(H3O)2KAlF6 (Pa-3): theory against experiment

Volume
- measured: 10.10 Å³/atom (diffraction)
- measured: 10.10 Å³/atom (diffraction)
- calculated, DFT (r2SCAN): 9.95 Å³/atom